Calculated properties

1. Li2GaVO4 [I-4]: DFT-PBEsol (remark: without LO-TO splitting) highest zone-center phonon frequency 628 cm-1
2. Hg2Cd2S3Se [Amm2, #38]: DFT-PBEsol (remark: without LO-TO splitting) highest zone-center phonon frequency 285 cm-1
3. Ca2PCl [R-3m, #166]: HSE06@PBE calculated band gap 2.32 eV
4. zinc-blende CdSe [F-43m]: WC volume 28.1 Å³/atom; vs experiment: CdSe (P63mc): volume 28.05 Å³/atom (diffraction)
5. Cu2Ni3La [P6/mmm, #191], +1.2% (0001) biaxial strain: DFT-PBEsol (remark: without LO-TO splitting) highest zone-center phonon frequency 301 cm-1
6. lanthanum vanadate [I4_1/a, #88], starting from the C2/c structure: DFT (r2SCAN) calculated band gap 3.46 eV; vs experiment: LaVO4 (P21/c): optical gap 3.4 eV (roughly, from a Tauc plot that assumes an indirect gap, at room temperature, by diffuse reflectance, on a polycrystal)
7. HfSeTe [P3m1, #156]: rev-vdW-DF2 density of states within about 0.4 eV of the Fermi level 0.192 states/eV per atom
8. GeSiO4 [I41md]: rigid-ion Morse (force field) volume 8.9 Å³/atom
9. Ti [P6/mmm], -1.2% uniaxial strain along [1-100]: PET-MAD-S 1.6 (machine-learned potential) energy relative to the unstrained cell 1.064 meV/atom, uniaxial stress, positive in tension -1.688 GPa
10. Nb3As [Pm-3n]: hybrid DFT (HSE06) formation energy -0.51 eV/atom
11. Sn2Mg [R-3m, #166]: DFT (r2SCAN) volume 27.6 Å³/atom
12. CuZnBa [P-6m2, #187]: DFT-PBEsol density of states within about 0.2 eV of the Fermi level 0.630 states/eV per atom, mean Fermi velocity 5.539 10⁵ m/s, Drude plasma energy (mean over directions) 4.938 eV, Drude plasma energy (in the basal plane) 5.313 eV, Drude plasma energy (along c) 4.085 eV, resistivity times mean free path, ρλ (mean over directions) 13.31 10⁻¹⁶ Ω m²